[r²SCAN] Cd3 Hg2 Se4 Te1 (space group No. 44), (100) in-plane biaxial strain of +2% (remark: doubtful: the gap is so narrow that the bands may be crossed or inverted): computed smallest valence-to-conduction band gap at the same k-point = 0.039 eV
[HSE06] hexagonal Ni2In (space group No. 194): mean atomic volume = 13.6 Å^3/atom [measured: volume = 13.56 Å³/atom (diffraction)]
[rVV10] C22H8NiO6S12 (space group No. 14), at p = 1.5 GPa (remark: doubtful): electron band mass = 1.78 m₀
[TM] Hf1 O6 Si1 Sn2 (space group No. 146) (remark: doubtful: it includes the strain energy of another functional's geometry): formation enthalpy = -2.39 eV/atom
[PBEsol] lithium bismuthate (LiBiO3) (space group No. 161): elastic stiffness constant C13 = 62.54 GPa, elastic stiffness constant C33 = 173.5 GPa, elastic stiffness constant C44 = 79.96 GPa, VRH Poisson's ratio = 0.221, longitudinal sound velocity v_l (polycrystalline) = 4.967 km s⁻¹, aggregate shear-wave velocity V_S = 2.973 km s⁻¹
[HISS] sodium titanium nitride Na2TiN2 (space group No. 164), in the unit cell of Cu2TiN2 (remark: doubtful: the result may have an error that comes from the set-up or the analysis): arithmetic mean of the Voigt and Reuss shear moduli = 78.62 GPa, aggregate Young's modulus Y (VRH) = 198.6 GPa, elastic stiffness constant C11 = 416.8 GPa, elastic stiffness constant C12 = 170.4 GPa, elastic stiffness constant C13 = 89.54 GPa, elastic stiffness constant C33 = 98.32 GPa
[PBEsol] cesium sodium lithium antimonide CsNaLiSb (space group No. 11) (remark: without LO-TO splitting): highest Γ-point phonon frequency = 472 1/cm
[r2SCAN+D3(BJ)] C4H2N10O7 (space group No. 7), at p = 1.5 GPa: mean atomic volume = 9.9 Å^3/atom [measured: C4H2N10O7 (Pc) at ambient pressure: volume = 10.80 Å³/atom (173 K, diffraction)]
[r²SCAN] ScNiGa (space group P-62m), on the lattice of ScPdGa: mean density of states in a window of roughly ±0.2 eV centred on E_F = 0.724 states/eV per atom
[r2SCANh] radium molybdenum fluoride RaMoF6 (space group No. 166), (11-20) in-plane biaxial strain of -2%: net magnetic moment μ = 0.25 μB/atom
[PET-OMat-S (machine-learned potential)] C4 Hf1 Si3 (space group No. 215), Imm2 ordered phase, 50% dissimilar pairs: mean atomic volume = 11.9 Å^3/atom
[r²SCAN] nickel vanadium silicide Ni2VSi (space group No. 26): formation enthalpy = -0.27 eV/atom
[MACE-MPA-0 (machine-learned potential)] C2 Cr1 N2 W3 (space group No. 187): K_0 = 424 GPa
[r²SCAN] cerium cobalt boride CeCo3B2 (space group No. 191): mean atomic volume = 10.8 Å^3/atom [measured: volume = 11.23 Å³/atom (diffraction)]
[HSE06] CaSnO3 (space group R-3): computed band gap E_g = 4.75 eV [measured: band gap = 4.4 eV (powder, optical absorption)]
[MGGAC] C11b niobium disilicide, strained +2.25% in shear between [100] and [001]: mean density of states in a window of roughly ±0.2 eV centred on E_F = 0.279 states/eV per atom, mean Fermi speed = 7.497 10⁵ m/s
[MACE-MPA-0 (machine-learned potential)] sodium lithium zinc oxide NaLiZnO2 (space group No. 156), -2.4% [0001] uniaxial strain: mean atomic volume = 11.1 Å^3/atom
[r²SCAN] Ba4 I1 Sb1 Te2 (space group No. 22): E − E(I4/mmm ordering) = 19.18 meV per atom
[r2SCAN+D3(BJ)] H2 I1 Rb1 (space group No. 59) (remark: doubtful: it relaxed to a cell whose proportions differ from the given one's by over 8%): mean atomic volume = 27.1 Å^3/atom
[HSE06] intermetallic ScNi3Ga2 (space group No. 194), -2% [0001] uniaxial strain: computed band gap E_g = 0.00 eV
[MACE-MPA-0 (machine-learned potential)] barium iridium copper oxide Ba2IrCuO6 (space group No. 87): formation enthalpy = -1.67 eV/atom
[r²SCAN] hafnium zirconium molybdenum oxide HfZrMo4O16 (space group No. 5) (remark: doubtful): hole eff. mass (directional harmonic avg.) = 2.100 m₀
[AM05] barium cobalt osmium oxide Ba2CoOsO6 (space group No. 225) (remark: not the ground state; doubtful: it includes the strain energy of another functional's geometry): formation enthalpy = -1.75 eV/atom
[r²SCAN] cadmium selenide (CdSe) (space group No. 160): elastic stiffness constant C33 = 82.54 GPa, elastic stiffness constant C44 = 12.94 GPa, VRH Poisson's ratio = 0.368, longitudinal sound velocity v_l (polycrystalline) = 3.622 km s⁻¹, aggregate shear-wave velocity V_S = 1.656 km s⁻¹, Debye characteristic temperature from elastic data = 181.0 K [measured: CdSe (P63mc): Poisson's ratio = 0.37, longitudinal speed of sound = 3.86 km/s (300 K), transverse speed of sound = 1.54 km/s (single crystal, 300 K, piezoelectrically active shear mode), Debye temperature = 181 K]